DFT results

Mg2SnAs2Se (No. 119) / HSE06 / calculated E_gap: 1.21 eV
Sc4O5 (No. 87) / r2SCAN / ρ_ph(300 K) along the best-conducting direction (r2SCAN): 21.36 μΩ·cm / ρ_max/ρ_min over crystal directions in r2SCAN: 1.77 / electron-phonon resistivity at 77 K in the Ziman approximation: 1.44 μΩ·cm / phonon-limited temperature coefficient of resistivity α (r2SCAN, 300 K): 0.460 % per K / Drude momentum relaxation time at T = 300 K calculated with r²SCAN: 9.1 fs / intraband plasma energy at the r2SCAN level: 4.23 eV
YTiO3 (P1) / r²SCAN+U / maximum on-site magnetic moment: 0.37 μB / saturation magnetization: 0.00 T / energy change from FM to the most stable non-FM ordering: -8 meV per magnetic atom [observed: YTiO3 (Pnma): ordered moment = 0.753 μB (for Ti, the component along the 7.6 Å axis, at 2 K, by neutron diffraction, on a powder), net moment = 0.168 μB/atom (in a field of 7 T along the easy axis, at 5 K, by SQUID magnetometry, on a single crystal)]
Pt2Ga (Fm-3m), spin-orbit: if heavy / the bands' velocities (r²SCAN, with PBEsol's spin-orbit correction) / intraband plasma energy at the r2SCAN level: 6.87 eV
strontium tungstate (SrWO4) (No. 14) / r2SCAN / formation energy from the elements: -2.83 eV/atom [observed: SrWO4 (I41/a): formation enthalpy = -1639 kJ/mol (298 K, Barin's thermochemical tables)]
Ti2NbMo3Ga2 (No. 5) / r2SCAN (remark: the magnetic order is undecided) / magnetic moment: 0.10 Bohr magnetons per atom
LaYSb2Te2 (No. 99) / r²SCAN+rVV10 / D_calc: 6.82 g/cc / energy relative to competing phases: 19 meV/atom / atomization energy per atom: 4.58 eV/atom / D(E_F): 0.18 per eV per atom
Cu3Al(30-31) slab (No. 194) / r2SCAN / specific surface energy: 1.61 J m-2
Sn2GeTe3 (Cmc21), temperature: 600, bands: hse06, carriers: holes, doping: 19 / perturbation theory (r²SCAN) / high-frequency dielectric constant used as input to AMSET: 20.2
Zr2Nb7Pb (No. 166) / r2SCAN / D_calc: 8.85 g/cc / energy relative to competing phases: 123 meV/atom / atomization energy per atom: 5.88 eV/atom / D(E_F): 1.13 per eV per atom
6H-SiC (P63mc) / r2SCAN / formation energy from the elements: -0.30 eV/atom [observed: formation enthalpy = -65.2 kJ/mol (6H, 298 K)]
YTiRuO6 (P21/c) / r²SCAN, with HSE06's ε∞ / static ε_r: 42.8
K14Cu12O13 (No. 221) / r²SCAN+U / average volume per atom: 21.5 Å^3/atom
SmHgMo2O8 (P-1) / r²SCAN+rVV10 / D_calc: 5.91 g/cc
GeOsSe (No. 31) / r²SCAN+rVV10 / D_calc: 10.92 g/cc / energy relative to competing phases: 1 meV/atom / atomization energy per atom: 5.30 eV/atom
CoCr(BO3)2(11-2) slab (No. 13) / r²SCAN+U / IP: 6.95 eV